{"formula": "AgNiCo4S8", "sg": "F-43m", "xc": "r2SCAN", "slope of ln(magnetic moment) vs. ln(volume)": 4.53, "bulk modulus (K) [GPa]": 106}
{"formula": "orthorhombic Sc3MgAg", "sg": "Cmcm", "xc": "r2SCAN", "slope of ln(magnetic moment) vs. ln(volume)": -0.05, "bulk modulus (K) [GPa]": 63.1}
{"formula": "tetragonal ZrFeAs2", "sg": "P4/nmm", "xc": "r2SCAN", "slope of ln(magnetic moment) vs. ln(volume)": 0.59, "bulk modulus (K) [GPa]": 124}
{"formula": "trigonal EuCd2As2", "sg": "P-3m1", "xc": "r²SCAN+rVV10", "slope of ln(magnetic moment) vs. ln(volume)": 0.01, "bulk modulus (K) [GPa]": 57.0, "expt.": "bulk modulus 60 GPa (powder, room-temperature synchrotron XRD in neon to 34.6 GPa)"}